{"compound": "Pd₃Lu", "space_group": "Pm3̄m, No. 221", "method": "AM05", "mean atomic volume [A^3/atom]": 16.2, "experimental value": "volume = 16.43 Å³/atom (diffraction)"}
{"compound": "MgIn2S4", "space_group": "Imma", "method": "r2SCAN0", "mean atomic volume [A^3/atom]": 21.9, "experimental value": "MgIn2S4 (Fd-3m): volume = 21.80 Å³/atom (diffraction)"}
{"compound": "gray arsenic", "method": "OFR2", "mean atomic volume [A^3/atom]": 21.2, "experimental value": "volume = 21.33 Å³/atom (78 K, diffraction)"}
{"compound": "Bi7O5F11", "space_group": "C2", "method": "HSE06", "remark": "it relaxed far from the starting structure", "mean atomic volume [A^3/atom]": 15.2, "experimental value": "volume = 14.85 Å³/atom (293 K, diffraction)"}